Calculated properties

[PBEsol] hexagonal IrAl6Si2 (iridium aluminum silicide) [P-62m]: bulk modulus = 111 GPa
[LDA] cubic Sr2Ge (strontium germanide) [Fm-3m]: bulk modulus = 33 GPa
[PBEsol] Cs3ClBr2 [P-3m1]: bulk modulus = 13 GPa
[PBEsol+D3(BJ)] tetragonal RbClF [I4/mmm]: bulk modulus = 30 GPa
[PBEsol] tetragonal Y3Ag2In intermetallic [P4/mmm]: bulk modulus = 72 GPa
[PBEsol] monoclinic Ga2AlN2P [Cm]: bulk modulus = 142 GPa
[PBEsol] hexagonal SrPd2In intermetallic [P63/mmc]: bulk modulus = 49 GPa
[PET-OMat-S (machine-learned potential)] rhombohedral B3Al2As4Sb [R3m]: bulk modulus = 87 GPa
[SevenNet-l3i5 (machine-learned potential)] tetragonal Zr3RhNi2 intermetallic [P4/mmm]: bulk modulus = 163 GPa
[PBEsol] tetragonal CuGaSiSe4 [I-4]: bulk modulus = 44 GPa
[HSE12] tetragonal Ga4AsPSb2 [I-4]: bulk modulus = 68 GPa
[PET-OMAD-S (machine-learned potential)] rhombohedral Mg2AlIn3Se8 (magnesium aluminum indium selenide) [R-3m]: bulk modulus = 57 GPa
[MACE-MPA-0 (machine-learned potential)] monoclinic Ba2SnGeO6 [P21]: bulk modulus = 54 GPa
[LDA] rhombohedral Ti2Pt2GeSn [R3m]: bulk modulus = 168 GPa
[PET-MAD-S 1.6 (machine-learned potential)] orthorhombic Ca4RuIrRh2N4 [Fmmm]: bulk modulus = 114 GPa
[rVV10] triclinic AuGaSe2 (gold gallium selenide) [P1]: bulk modulus = 25 GPa
[SevenNet-l3i5 (machine-learned potential)] hexagonal CrCo2 intermetallic [P63/mmc]: bulk modulus = 204 GPa
[PBEsol] cubic TiNb2Mo intermetallic [Fm-3m]: bulk modulus = 186 GPa
[HSE06] cubic TaNb6Pd intermetallic [Pm-3]: bulk modulus = 195 GPa
[PET-OMat-S (machine-learned potential)] rhombohedral Y2Sc3In2N7 (yttrium scandium indium nitride) [R3m]: bulk modulus = 169 GPa
[PBEsol] trigonal Au2In3 intermetallic [P-3m1]: bulk modulus = 70 GPa
[r2SCAN] zircon-type ScVO4 [I41/amd]: bulk modulus = 164 GPa [experiment: bulk modulus = 178 GPa (zircon, 300 K, high-pressure powder XRD)]
[GAM] trigonal Na3HCl2 [P-3m1]: bulk modulus = 22 GPa
[PBEsol] orthorhombic WMo2Al intermetallic [Ama2]: bulk modulus = 248 GPa
[PET-OMat-S (machine-learned potential)] orthorhombic Mo4Pt3Rh intermetallic [Cmm2]: bulk modulus = 260 GPa
[PBEsol] hexagonal Ti2RuNiAl2 intermetallic [P-6m2]: bulk modulus = 162 GPa
[PBEsol] rhombohedral RbSr2TlI6 (rubidium strontium thallium iodide) [R3]: bulk modulus = 15 GPa
[PET-MAD-S 1.6 (machine-learned potential)] monoclinic Ag5ScF8 (silver scandium fluoride) [C2/m]: bulk modulus = 48 GPa
[HSE06+D3(BJ)] TiZrSSe3 [P3m1]: bulk modulus = 47 GPa
[PET-OMat-S+D3(BJ) (machine-learned potential)] Ga4AlAs2N3 [P1]: bulk modulus = 115 GPa
[MACE-MPA-0 (machine-learned potential)] tetragonal ZnPdCuSn intermetallic [I-4m2]: bulk modulus = 104 GPa
[PET-OMat-S (machine-learned potential)] orthorhombic Ba2Zn3Sn intermetallic [Pmm2]: bulk modulus = 29 GPa